Crystal	Space group	Case	Theory	Remark	V/N [Å3/atom]	experiment
ScRuCo2C	P4/mmm	-2% biaxial strain in the (001) plane	PET-OMat-S (machine-learned potential)	-	11.6	-
Pb$_{2}$CdS$_{2}$Se	P1	-	DFT (LDA)	-	24.5	-
MnFe2Rh	I4/mmm	-	DFT-PBEsol	doubtful: the run may have ended in a false, metastable or unconverged electronic or spin state	11.0	-
RhHf	Pm-3m	-	DFT-HSE06	-	17.2	volume = 16.80 Å³/atom (diffraction)
Rb$_{2}$VCl$_{3}$F	Immm	-	CHGNet 0.3.0 (machine-learned potential)	not the ground state	27.2	-
AgCuScAlS$_{4}$	I$\bar{4}$	-	DFT-r2SCAN	-	20.9	-
Au$_{3}$Cu	I4/mmm	under biaxial strain of +2.4% in the (100) plane	vdW-DF3-opt2	-	16.2	unstrained Au3Cu (Pm-3m): volume = 15.58 Å³/atom (diffraction)
Mg$_{2}$CdZnSe$_{4}$	P$\bar{4}$m2	-	DFT-r2SCAN	-	26.0	-
orthorhombic ruthenium diboride	-	-	rMS-RPBEl	-	9.0	volume = 8.97 Å³/atom (diffraction)
ZnPb$_{3}$Te$_{4}$	P$\bar{4}$3m	-	DFT-r2SCAN	-	42.5	-
B2 AuMg	-	under biaxial strain of +1.5% in the (001) plane	EAM (force field)	-	19.0	unstrained AuMg (Pm-3m): volume = 17.31 Å³/atom (diffraction)
Sc$_{2}$Ni$_{2}$Zn	Immm	-	MACE-MPA-0 (machine-learned potential)	-	16.1	-